Calculated properties

r²SCAN predicts that NaIn2GaI4 in P2/m, #10 (-0.75% [001] uniaxial strain) has an E(ε) − E(0) of 0.094 meV/atom and a stress along the uniaxial loading direction (positive for tension) of -0.104 GPa.
rev-vdW-DF2 gives Ga3Al2AsSb4 in R3m, #160 a density of states within about 0.2 eV of the Fermi energy of 0.040 states/eV per atom.
WC gives Ra3Sr3S2O4 in P-1, #2 (remark: doubtful: it includes the strain energy of another functional's geometry) a mixing energy relative to RaSrS2 and RaSrO2 in the R-3m structure of 97.56 meV/atom.
r²SCAN predicts that Pd4PtAg4 in I4/mmm (+2% uniaxial strain along [001]) (remark: without LO-TO splitting) has a highest optical phonon frequency at Γ of 176 1/cm.
PET-OMat-S (machine-learned potential) predicts that Cd2Sn2P3Sb in C2, #5 (biaxially strained by +1.5% in the (010) plane) has an E(ε) − E(0) of 2.812 meV/atom and an average in-plane stress (tensile positive) of 0.998 GPa.
rev-vdW-DF2 gives AuCN in P6mm (remark: without LO-TO splitting) a highest optical phonon frequency at Γ of 2248 1/cm. Measurements on it find a highest zone-centre phonon of 2236 cm⁻¹ (powder, infrared spectroscopy).
r²SCAN gives SnSi11 in P-4m2, #115 an enthalpy of formation of 0.05 eV/atom.
sX-LDA predicts that FeTaCSe2 in P3m1, #156 has a density of states within about 0.2 eV of the Fermi energy of 0.197 states/eV per atom.
PBEsol gives zincblende aluminum nitride (-3% [110] uniaxial strain) a lowest zone-center optical phonon frequency (negative if imaginary) of 652.8 1/cm, an average high-frequency dielectric constant of 4.634 and a zero-frequency electronic refractive index (directional average) of 2.153. Experimentally, unstrained AlN (P63mc) has a refractive index of 2.15 (infrared). Experimentally, unstrained AlN (zinc blende, F-43m) has an electronic permittivity of 4.2.
PBEsol predicts that AuAsO2 in P21/m (-1.6% biaxial strain in the (001) plane) has a lowest zone-center optical phonon frequency (negative if imaginary) of 61.19 1/cm, an average high-frequency dielectric constant of 8.440 and a zero-frequency electronic refractive index (directional average) of 2.905.
r²SCAN gives ZnTiO3 (zinc metatitanate) in P-1, #2 (biaxially strained by -1% in the (001) plane) a unit-cell parameter a of 5.405 Å, a unit-cell edge length b of 5.438 Å, a lattice constant c of 5.744 Å, a volumetric mass density of 3.829 g/cm3, a mean NN distance of 1.846 Å and a minimum first-shell coordination distance d_min of O of 1.764 Å. When unstrained ZnTiO3 (R-3) is measured, the density is 5.16 g/cm³.
TM gives ScAlN2 in I41/amd (at 12 GPa) a theoretical Eg of 0.90 eV.
AFQMC predicts that ZnCN2 (zinc cyanamide) in I-4m2, #119 has an E_coh per atom of 4.747 eV/atom.
r²SCAN gives AuZn in I4_1/amd, #141 a unit-cell parameter a of 3.814 Å, a lattice constant c of 8.605 Å, a volumetric mass density of 13.92 g/cm3 and a mean NN distance of 2.697 Å.
PBEsol predicts that Ti4As5 in I4/m, #87 (remark: without LO-TO splitting) has a highest optical phonon frequency at Γ of 292 1/cm.
PBEsol gives CdHg2STe2 in P3m1, #156 (remark: doubtful: two programs disagree under PBEsol) a κl,avg (300 K) of 1.000 W m-1 K-1, a 300 K lattice thermal conductivity (LTC) transverse to the c axis of 1.040 W m-1 K-1, a κL along the c axis at 300 K of 0.921 W m-1 K-1 and a direction-averaged lattice contribution to the thermal conductivity at 300 K with every element isotopically pure of 1.004 W m-1 K-1.
HSE06 gives Ta2VC in P6_3/mmc, #194 (fixed Ta2AlC cell) a density of states within about 0.2 eV of the Fermi energy of 0.380 states/eV per atom, an electron spin polarization in an energy window around EF of 32.58 % and a maximum spin magnetic moment on a single atom of 2.181 μ_B.
GW (G0W0 from r2SCAN) predicts that SrCuP in F-43m, #216 has a theoretical Eg^dir of 0.618 eV.
HSE06 predicts that K3In2I5 in C2/m, #12 (fixed Tl3In2I5 cell) has a mean NN distance of 3.530 Å and a mean distance between the potassium site and the 6 closest atoms of 3.545 Å.
r²SCAN gives Ag3AlGa2O6 in C2/m, #12 (+2% [001] uniaxial strain) an E(ε) − E(0) of 2.362 meV/atom and a stress along the uniaxial loading direction (positive for tension) of 3.414 GPa.
PET-MAD-S 1.6 (machine-learned potential) gives LiHg2AlSe4 in I-4, #82 an enthalpy of formation of -0.76 eV/atom.
r²SCAN gives Cd2Hg3Te5 in I-4m2 an enthalpy of formation of -0.34 eV/atom.
PBEsol gives In3GaP2Sb2 in C2/m, #12 (fixed In3GaAs2Sb2 cell) a density of states within about 0.2 eV of the Fermi energy of 0.442 states/eV per atom.
r²SCAN gives GdIr2Si2 in I4/mmm, #139 (biaxially strained by -1% in the (001) plane) a theoretical Eg of 0.00 eV.